DFT results

G0W0 with spin-orbit coupling run on RbLuTe₂ in R-3m finished: theoretical band gap = 2.42 eV
r²SCAN run on CsScO₂ in Fd-3m finished: theoretical band gap = 3.73 eV
PBEsol run on Cr3Ge in Pm-3n finished: theoretical band gap = 0.00 eV; vs observed: band gap = 0 eV (A15, a metal, no gap)
HSE06 run on NaZnP in P4/nmm finished: theoretical band gap = 1.77 eV
r2SCAN+rVV10 run on Tl₂HgSnSe₄ in I-42m finished: theoretical band gap = 0.81 eV; vs observed: band gap = 1.26 eV
r²SCAN run on O3-NaScO2 in R-3m finished: theoretical band gap = 4.59 eV
HSE06 run on Rb₂HfF₆ in P-3m1 finished: theoretical band gap = 9.66 eV
LDA run on La₃In in P6₃/mmc finished: theoretical band gap = 0.00 eV; vs observed: La3In (Pm-3m): band gap = 0 eV (a metal, no gap)
HSE06 run on NaGaO₂ in R-3m finished: theoretical band gap = 5.02 eV
DD-RSH-CAM run on beta-K₂CO₃ finished: theoretical band gap = 8.80 eV
HSE06 run on NaInSe2 in R-3m finished: theoretical band gap = 1.84 eV
HSE06 run on K₄BeBi₂ in R-3m finished: theoretical band gap = 1.11 eV
HSE06 run on ScOBr in C2/m finished: theoretical band gap = 4.68 eV
G0W0 with spin-orbit coupling run on TlLaSe₂ in R-3m finished: theoretical band gap = 2.40 eV
r2SCAN+rVV10 run on elpasolite Cs2LiYCl6 in Fm-3m finished: theoretical band gap = 5.42 eV; vs observed: band gap = 7.5 eV (estimate from optical spectroscopy)
HSE06 run on LiScO₂ in I4₁/amd finished: theoretical band gap = 5.76 eV
HSE06 run on half-Heusler ZrRhSb finished: theoretical band gap = 1.55 eV
r2SCAN+rVV10 run on monoclinic NaSbS2 in C2/c finished: theoretical band gap = 1.02 eV; vs observed: optical gap = 1.73 eV (at room temperature, by diffuse reflectance, on a powder)
HSE06+D3 run on YPdSb in F-43m finished: theoretical band gap = 0.45 eV
HSE06 run on YOBr in C2/m finished: theoretical band gap = 5.56 eV
r2SCAN+D4 run on ScOI in C2/m finished: theoretical band gap = 2.31 eV
HSE06 run on wulfenite (PbMoO4) in I41/a finished: theoretical band gap = 3.74 eV
HSE06 run on KInO₂ in R-3m finished: theoretical band gap = 3.73 eV